DFT results

Mg₃ZnZr₄Rh₄ in I4mm, #107 / HSEsol / mean atomic volume: 17.1 A^3/atom
In₂AlP₂As in P3m1, #156 / r2SCAN meta-GGA / calculated band gap: 1.47 eV
SrCaSc₄O₈ in F4̄3m, #216, +0.75% biaxial strain in the (110) plane / r2SCAN meta-GGA / mean atomic volume: 13.9 A^3/atom
MoRh2Al in P4/mmm / r2SCAN meta-GGA / mass per unit volume: 9.857 g/cm³ / average nearest-neighbor distance: 2.604 angstrom / a-axis lattice constant: 2.820 angstrom / cell length c: 6.964 angstrom / mean Mo-site bond distance (CN = 12): 2.767 angstrom
RhCd in P2₁3, #198, on the lattice of RhSn / MS-B86bl / density of states within about 0.2 eV of the Fermi energy: 0.952 states/eV per atom
Li₆S₂Se in I4/mmm, #139 / r2SCAN meta-GGA (remark: doubtful) / electron effective mass: 0.39 m₀
CaO, +2% biaxial strain in the (110) plane / DFT-LDA / calculated Eg^dir: 3.809 eV; vs observed: unstrained CaO (NaCl structure, Fm-3m): smallest direct gap = 6.88 eV (2 K, at X)
LiY₂AuO₂Te₂ in P4̄m2, #115, +0.8% uniaxial strain along [100] / HSE06 hybrid DFT / calculated Eg^dir: 2.065 eV / strain energy Es: 0.462 meV atom⁻¹ / σ (uniaxial, tension positive): 0.938 GPa
InAlP₂ in P4̄m2, #115, at 0.5 GPa / r2SCAN meta-GGA / mean atomic volume: 22.9 A^3/atom
NiZnAs in F4̄3m, #216 / r2SCAN meta-GGA / electron-phonon resistivity at 300 K: 19.2 uOhm cm
Mg₂ZnO₃ in P6̄m2, #187, +2% biaxial strain in the (0001) plane / GW (G0W0 from r2SCAN) / calculated Eg^dir: 4.568 eV
Ga₂SSe₂ in Cm, #8 / optB88-vdW / calculated Eg^dir: 0.676 eV
MnCo₂AuN in P4/mmm, #123 / HSE06 hybrid DFT (remark: without LO-TO splitting) / highest phonon wavenumber at q = 0 (without LO–TO splitting): 659 cm-1
AsSeI in P2₁/m, #11 / HSE06+D3(BJ) / mean atomic volume: 28.3 A^3/atom; vs observed: AsSeI (P21/c): volume = 30.09 Å³/atom (diffraction)
Ti₄CN₃ in Amm2, #38 / DFT (PBEsol) / density of states within about 0.2 eV of the Fermi energy: 0.838 states/eV per atom / spin polarization near EF: 17.68 % / G_VRH: 126.4 GPa / Hill-averaged Young's modulus: 326.7 GPa / highest spin moment of any atom: 0.115 μB / Hill-averaged Poisson ratio: 0.292
MoIr₃ in P6₃/mmc, #194 / PET-MAD-S 1.6 (machine-learned potential) (remark: without LO-TO splitting) / highest phonon wavenumber at q = 0 (without LO–TO splitting): 205 cm-1
HfZrCSe in P6₃mc, #186 / OFR2 / density of states within about 0.2 eV of the Fermi energy: 0.189 states/eV per atom
HfGe in Cmcm / r2SCAN-L (remark: doubtful) / Fermi-surface average of vF: 4.242 10⁵ m/s
Hf₂PtSe₃STe₂ in Cm, #8, +2% biaxial strain in the (001) plane / r2SCAN+D3(BJ) / maximum first-shell bond length around tellurium: 2.938 angstrom / lattice strain perpendicular to the (001) planes: -1.355 %
NaSr₂RbCl₆ in R3, #146 / DFT-LDA (remark: doubtful: it includes the strain energy of another functional's geometry) / ΔHf: -2.39 eV atom⁻¹
rhombohedral LaAlO₃ in R3̄c, #167, +1% uniaxial strain along [11-20] / DFT (PBEsol) / calculated band gap: 3.69 eV; vs observed: unstrained LaAlO3 (R-3c): band gap = 5.6 eV (single crystal, optical measurement)
AuSn₂ in R3̄m, #166 / HSE06 hybrid DFT (remark: doubtful: it includes the strain energy of another functional's geometry) / ΔHf: -0.05 eV atom⁻¹; vs observed: AuSn2 (Pbca): formation enthalpy = -42.5 kJ/mol (by solution calorimetry)
wurtzite BeS, at 4.5 GPa / DFT (PBEsol) / calculated Eg^dir: 5.022 eV
TaTiSb in P4/nmm, #129, on the lattice of HfTiSb / DFT (PBEsol) / density of states within about 0.2 eV of the Fermi energy: 0.756 states/eV per atom / Drude plasma energy ħω_p averaged over directions: 4.096 eV / ab-plane unscreened plasma frequency: 4.662 eV / Drude plasma energy ħω_p along the c axis: 2.619 eV / direction-averaged resistivity scaling figure of merit (ρ0λ): 12.35 10⁻¹⁶ Ω m² / bulk resistivity × MFP, basal plane: 9.632 10⁻¹⁶ Ω m²
AuCuCl6 in R-3 / DFT (PBEsol) / G_VRH: 14.13 GPa / Hill-averaged Young's modulus: 35.84 GPa / elastic stiffness coefficient c11: 37.64 GPa / elastic stiffness coefficient c12: 9.38 GPa / elastic stiffness coefficient c13: 24.88 GPa / elastic stiffness coefficient c33: 59.55 GPa
Sr₃CaCl₈ in Pm3̄m, #221 / DFT (PBEsol) / electron effective mass: 0.56 m₀
Rb₃ClIBr in Imm2, #44 / r2SCAN meta-GGA / mean electronic dielectric constant ε∞: 2.446 / mean long-wavelength refractive index: 1.564
Ta3Nb5Pt2 in Amm2 / BEEF-vdW / ΔHf: -0.21 eV atom⁻¹
In₄Al₂PSb₅ in P3m1, #156 / r2SCAN meta-GGA / a-axis lattice constant: 4.451 angstrom / cell length c: 22.10 angstrom / mass per unit volume: 5.048 g/cm³ / average nearest-neighbor distance: 2.703 angstrom
Y₃LuB₄ in Cm, #8 / MS-B86bl / density of states within about 0.2 eV of the Fermi energy: 0.624 states/eV per atom
SrNiSi2 in R-3m / DFT (PBEsol) / mean atomic volume: 18.5 A^3/atom
In₄AlAs₂NSb₂ in Cm, #8 / DFT-LDA / density of states within about 0.4 eV of the Fermi energy: 0.123 states/eV per atom